DFT results

* Hf₂V₂C₃ [C2/m], (101) surface: DFT (r2SCAN) surface formation energy 2.38 J/m²
* K₂Cd₃GeP₄ [P3̄m1], (022̄1) surface: DFT (r2SCAN) surface formation energy 0.32 J/m²
* RbGe₃As₃ [Pnma]: r²SCAN+rVV10 crystal elongation from the Wulff construction 1.02, flatness of the equilibrium crystal habit 1.68, Wulff area ratio A_{hkl}/A_total for the dominant form 29 %, weighted surface energy γ̄ (Wulff shape) 0.53 J/m², energy of formation of a 5 nm nanocrystal -0.141 eV/atom, Wulff crystal sphericity 0.89
* Cd₄Te₆O₁₃Cl₆ [P1̄]: G0W0 with spin-orbit coupling theoretical Eg 5.15 eV
* Li₃Ga₂ [R3̄m]: DFT (r2SCAN) total magnetic moment per atom 0.00 μ_B/atom
* FeVTe₂ [P2₁/c], (100) surface: DFT (r2SCAN) electron work function 4.69 eV
* Pt₂Cu [C2/m]: DFT (r2SCAN) total magnetic moment per atom 0.00 μ_B/atom
* LaMg₃Rh [P2₁/m]: DFT (r2SCAN) compression modulus 49 GPa
* MnHg₈As₇P₈ [Cm]: hybrid DFT (HSE06) theoretical Eg 0.00 eV
* IrAl₅ [I4/mcm]: DFT (r2SCAN) elastic shear modulus 57 GPa, E-modulus 147 GPa
* Cu₂₃In₆ [Fm3̄m]: DFT (r2SCAN) E_ads of OH (r2SCAN) -0.89 eV, energy of chlorine adsorption with the regularized-restored SCAN (r²SCAN) functional -1.91 eV, r²SCAN adsorption energy difference ΔE_Cl − ΔE_OH -1.02 eV
* Nb₂AlC MAX phase [P6₃/mmc]: DFT (r2SCAN) total magnetic moment per atom 0.00 μ_B/atom
* CdInPSe [R3m]: the study of doping limits (r²SCAN, against HSE06's band edges) CBM energy minus n-type Fermi-level pinning energy -0.56 eV, Fermi-level limit for hole doping, measured upward from the top of the valence band 0.53 eV, lesser of the p-type doping limit above EV and the n-type doping limit below EC -0.56 eV
* CaLa₂S₂F₄ [I4/mmm]: hybrid DFT (HSE06) theoretical Eg 2.66 eV
* BaPt2Sb2 [C2/m]: DFT (r2SCAN) mass density 10.51 g/cc, energy above the lowest-energy combination of other phases -35 meV per atom, cohesive energy Ec 4.60 eV/atom, DOS at EF 0.50 per eV per atom
* Hf₂TaSi₂ [P4/mbm], (211) surface: DFT (r2SCAN) electron work function 4.07 eV
* ordered Ga₀.₅Al₀.₅Sb₀.₅As₀.₅ [R3m], H in an interstitial position: a hydrogen-like model (on r²SCAN's band mass) (remark: a hydrogen-like estimate) donor ionisation energy EC − ED calculated with HSE06 0.01 eV, HSE06 depth of the defect's deepest level from the nearer band edge 0.01 eV
* Ho3NiSi2 [Pnma]: DFT (r2SCAN) V/N 21.3 A^3/atom
* Zn₃Cr₃O₈ [R3̄m]: r²SCAN+rVV10 elastic shear modulus 74 GPa, E-modulus 197 GPa
* Al₂CO (aluminium monoxycarbide) [R3̄m], start: r²SCAN: G0W0@r²SCAN minimum direct gap from r²SCAN-based G₀W₀ 2.30 eV, G₀W₀/r²SCAN gap difference Eg(direct) − Eg(fundamental) 0.00 eV
* ZrO₂ (zirconium oxide) [P6₂22], no spin: DFT (r2SCAN) V/N 25.3 A^3/atom [observed: ZrO2 (P21/c): volume 11.72 Å³/atom (diffraction)]
* Mn₁₀Pb₃Sn₃ [P6̄2m]: DFT (r2SCAN) V/N 19.9 A^3/atom
* TiGeO₄ [P4̄2₁m], (110) surface: r²SCAN+rVV10 ionization potential (IP) 8.01 eV
* Zr2N2Se [P63/mmc]: DFT (r2SCAN) mass density 6.27 g/cc, energy above the lowest-energy combination of other phases -155 meV per atom, cohesive energy Ec 6.58 eV/atom